Computed values

Tm2Al3 in Fdd2 was studied in DFT-r2SCAN, where its shear modulus G equals 49 GPa and its Young modulus equals 122 GPa.
HfTaSe<sub>4</sub> in C2/m, no. 12 was studied in r2SCAN+rVV10, where its shear modulus G equals 28 GPa and its Young modulus equals 69 GPa.
Within r2SCAN+rVV10, WRu3 in P-6m2 is found to have a shear modulus G of 150 GPa and a Young modulus of 392 GPa.
Within DFT-r2SCAN, BiInS2 in R-3m is found to have a shear modulus G of 22 GPa and a Young modulus of 55 GPa.
Within DFT-r2SCAN, Cu<sub>8</sub>Si in I4/mmm, no. 139 is found to have a shear modulus G of 53 GPa and a Young modulus of 144 GPa.
Within DFT-r2SCAN, BaHf(PO4)2 in C2/m is found to have a shear modulus G of 38 GPa and a Young modulus of 95 GPa.
GaRh<sub>2</sub>V<sub>3</sub>O<sub>12</sub> in P-1, no. 2 was studied in r2SCAN+U, where its shear modulus G equals 44 GPa and its Young modulus equals 116 GPa.
Within DFT-r2SCAN, BaSr<sub>2</sub>Au<sub>2</sub> in R-3, no. 148 is found to have a shear modulus G of 10 GPa and a Young modulus of 27 GPa.
Within DFT-r2SCAN, marcasite FeTe<sub>2</sub> is found to have a shear modulus G of 80 GPa and a Young modulus of 188 GPa.
Zr<sub>4</sub>NbN<sub>4</sub> in I4/m, no. 87 was studied in DFT-r2SCAN, where its shear modulus G equals 139 GPa and its Young modulus equals 349 GPa.
Within DFT-r2SCAN, 1T-PdSe<sub>2</sub> in P-3m1, no. 164 is found to have a shear modulus G of 24 GPa and a Young modulus of 61 GPa.
Ba<sub>3</sub>V<sub>2</sub>O<sub>8</sub> in R-3m, no. 166 was studied in DFT-r2SCAN, where its shear modulus G equals 35 GPa and its Young modulus equals 92 GPa.
Within DFT-r2SCAN, Ag<sub>4</sub>HfTe<sub>4</sub> in I-42m, no. 121 is found to have a shear modulus G of 14 GPa and a Young modulus of 37 GPa.
Within DFT-r2SCAN, α-MnTe in P63/mmc is found to have a shear modulus G of 25 GPa and a Young modulus of 65 GPa. In experiments on MnTe (F-43m), the Young's modulus is 34 GPa (film, nanoindentation on the).
Within DFT-r2SCAN, post-perovskite CaIrO<sub>3</sub> is found to have a shear modulus G of 82 GPa and a Young modulus of 214 GPa.
Within r2SCAN+rVV10, beta-Si3N4 in P63/m is found to have a shear modulus G of 130 GPa and a Young modulus of 334 GPa. As measured, Si3N4 (P63/m) has a shear modulus of 123 GPa (β) and a Young's modulus of 304 GPa (β, ceramic, sintered).
Th<sub>2</sub>CoC in Cmcm, no. 63 was studied in DFT-r2SCAN, where its shear modulus G equals 49 GPa and its Young modulus equals 129 GPa.
BaCu<sub>2</sub>Ge in R-3m, no. 166 was studied in DFT-r2SCAN, where its shear modulus G equals 26 GPa and its Young modulus equals 69 GPa.
Within DFT-r2SCAN, Ba<sub>5</sub>Co<sub>5</sub>O<sub>14</sub> in P-3m1, no. 164 is found to have a shear modulus G of 57 GPa and a Young modulus of 147 GPa.
Within r2SCAN+rVV10, MgHg<sub>2</sub>CdTe<sub>4</sub> in I-42m, no. 121 is found to have a shear modulus G of 13 GPa and a Young modulus of 36 GPa.
PbY<sub>5</sub>Te<sub>4</sub> in Immm, no. 71 was studied in r2SCAN+rVV10, where its shear modulus G equals 33.2 GPa and its Young modulus equals 85 GPa.
Within DFT-r2SCAN, RaCa<sub>2</sub>O<sub>3</sub> in P-3m1, no. 164 is found to have a shear modulus G of 55 GPa and a Young modulus of 138 GPa.
Li3RhH4 in Cmcm was studied in DFT-r2SCAN, where its shear modulus G equals 26 GPa and its Young modulus equals 65 GPa.
Within r2SCAN+rVV10, BiSc3Te2 in Cmcm is found to have a shear modulus G of 40 GPa and a Young modulus of 100 GPa.
Within r2SCAN+rVV10, Hf<sub>3</sub>Zn<sub>5</sub> in Cmmm, no. 65 is found to have a shear modulus G of 37 GPa and a Young modulus of 101 GPa.
CsK(BH<sub>4</sub>)<sub>2</sub> in R-3m, no. 166 was studied in DFT-r2SCAN, where its shear modulus G equals 7 GPa and its Young modulus equals 19 GPa.
Fe4Co3 in R-3m was studied in DFT-r2SCAN, where its shear modulus G equals 107 GPa and its Young modulus equals 271 GPa.
Within DFT-r2SCAN, RbCu<sub>5</sub>S<sub>3</sub> in Pmma, no. 51 is found to have a shear modulus G of 9 GPa and a Young modulus of 26 GPa.
Within r2SCAN+U, Ca<sub>4</sub>Y<sub>2</sub>Al<sub>7</sub>Cr<sub>2</sub>SiO<sub>24</sub> in P1, no. 1 is found to have a shear modulus G of 97 GPa and a Young modulus of 243 GPa.
Li<sub>7</sub>Nb<sub>8</sub>O<sub>24</sub> in P1, no. 1 was studied in DFT-r2SCAN, where its shear modulus G equals 65 GPa and its Young modulus equals 162 GPa.
Sr<sub>7</sub>Sn(BO<sub>3</sub>)<sub>6</sub> in R-3, no. 148 was studied in DFT-r2SCAN, where its shear modulus G equals 40 GPa and its Young modulus equals 100 GPa.
LaBiMn4O12 in P-31m was studied in r2SCAN+U, where its shear modulus G equals 77 GPa and its Young modulus equals 201 GPa.